Calculated properties

1. alpha-quartz SiO2 in P3_221, under biaxial strain of -0.5% in the (0001) plane: non-SCC DFTB (tight binding) volume 12 Å³/atom; vs measured: unstrained SiO2 (P3221): volume = 12.58 Å³/atom (298 K, diffraction)
2. hafnium carbide HfC in Fm-3m, keeping the NbC lattice: DFT (PBE) (remark: doubtful) bulk modulus 363 GPa; vs measured: unstrained HfC (Fm-3m): bulk modulus = 241 GPa (298 K)
3. aluminum ruthenium iron oxide Al2RuFeO6 in R3: PET-OMat-S (machine-learned potential) (remark: without LO-TO splitting) top optical phonon 649 cm-1
4. Sn3Ge3Si4 in Imm2: DFT-LDA (remark: doubtful) density of states within about 0.2 eV of the Fermi level 0.059 states/eV per atom
5. Ta-Cu-Al compound Ta2CuAl in Pmmm: r2SCAN meta-GGA volume 16 Å³/atom
6. Ge3S5Se in P3m1: PBE+D3(BJ) (remark: without LO-TO splitting) top optical phonon 397 cm-1
7. Sn2Sb2Te5 in P-1: PET-MAD-S 1.6 (machine-learned potential) volume 34 Å³/atom
8. Ge2N2O in Cmc2_1, under biaxial strain of -1.2% in the (100) plane: DFT (PBEsol) longest distance from O to its first shell of neighbours 1.782 Å, strain normal to the (100) plane 0.483 %
9. GeHfCSn in R3m, P = 2 GPa: DFT (PBE) density of states within about 0.2 eV of the Fermi level 0.391 states/eV per atom, mean Fermi velocity 7.253 10⁵ m/s
10. NaBiF2I2 in P4mm: DFT (PBE) density 5.338 g/cm³, mean distance to the nearest neighbour 2.719 Å, lattice constant a 4.358 Å, lattice constant c 8.579 Å, mean distance from the I site to its 13 nearest neighbours 3.705 Å
11. MnFe3 in P4/mmm: DFT (PBEsol) (remark: without LO-TO splitting) top optical phonon 296 cm-1
12. Rb4GaVF12 in P-3m1, +3% uniaxial strain along [0001]: DFT (PBEsol) lattice constant a 5.895 Å, density 3.632 g/cm³, mean distance to the nearest neighbour 2.049 Å, shortest distance from Rb to its first shell of neighbours 2.696 Å, longest distance from Rb to its first shell of neighbours 2.951 Å, mean transverse strain -0.316 %
13. tantalum vanadium carbide Ta3VC4 in Pm-3m: DFT (PBEsol) (remark: without LO-TO splitting) top optical phonon 665 cm-1
14. La-Pd-Ga compound LaPd2Ga3 in P6/mmm, under biaxial strain of +2.4% in the (10-10) plane: LAK density of states within about 0.2 eV of the Fermi level 0.374 states/eV per atom
15. lead mercury selenide PbHgSe2, 2D sheet, under an in-plane biaxial strain of -1.5%: r2SCAN meta-GGA calculated smallest direct gap 0.694 eV
16. In4GaP4As in Cm, -2% biaxial strain in the (001) plane: DFT (PBE) mean electron mass 0.05 m_e